First-principles data

Experimentally, bulk SnTe (Fm-3m) has a band gap of 0.2 eV. With DFT-PBEsol, we obtain for a rock salt tin monotelluride(001) slab in Fm$\bar{3}$m (16.0 Å thin film) a theoretical direct gap E$_{g}$,dir of 0.316 eV. With DFT-r2SCAN, we obtain for the (110) facet of rubidium fluosilicate (Rb$_{2}$SiF$_{6}$) in Fm$\bar{3}$m (9.2 Å thin film) a theoretical direct gap E$_{g}$,dir of 7.631 eV. Calculations on the (100) surface of LiInO2 in I41/amd (8.7 Å film) with DFT-r2SCAN yield a theoretical direct gap E$_{g}$,dir of 2.579 eV. In experiments on bulk Ga0.5In0.5P (alloy, F-43m), the band gap is 1.98 eV. With HSE06@PBE, we obtain for the (11-20) surface of InGaP2 in P3m1 (8.0 Å film) a theoretical direct gap E$_{g}$,dir of 2.520 eV. In experiments on InS (β, orthorhombic), the smallest direct gap is 2.58 eV. With r²SCAN+D4, we obtain for indium monosulfide (InS) in R3m a theoretical direct gap E$_{g}$,dir of 1.128 eV. With MS2, we obtain for sinoite (disilicon dinitride oxide) a theoretical direct gap E$_{g}$,dir of 5.282 eV. With r²SCAN+D4, we obtain for MgS$_{2}$ in R$\bar{3}$m a theoretical direct gap E$_{g}$,dir of 1.431 eV. As measured, YNbO4 (monoclinic fergusonite, C2/c) has a band gap of 4.55 eV (powder, UV-vis diffuse reflectance). With DFT-PBEsol, we obtain for YNbO4 in P21 a theoretical direct gap E$_{g}$,dir of 2.872 eV. With DFT-PBE, we obtain for the (11-20) surface of Mg2CdZnO4 in R3m (6.2 Å film) a theoretical direct gap E$_{g}$,dir of 1.187 eV. Calculations on Zn$_{2}$SSe in R3m with HSE06@PBE yield a theoretical direct gap E$_{g}$,dir of 2.579 eV. With r²SCAN+rVV10, we obtain for a sheet of Au2SO4 in Fddd (2 layers) a theoretical direct gap E$_{g}$,dir of 2.010 eV. With DFT-HSE06, we obtain for an Al$_{4}$As$_{3}$Sb(11$\bar{2}$0) slab in R3m (10.4 Å thin film) a theoretical direct gap E$_{g}$,dir of 1.540 eV.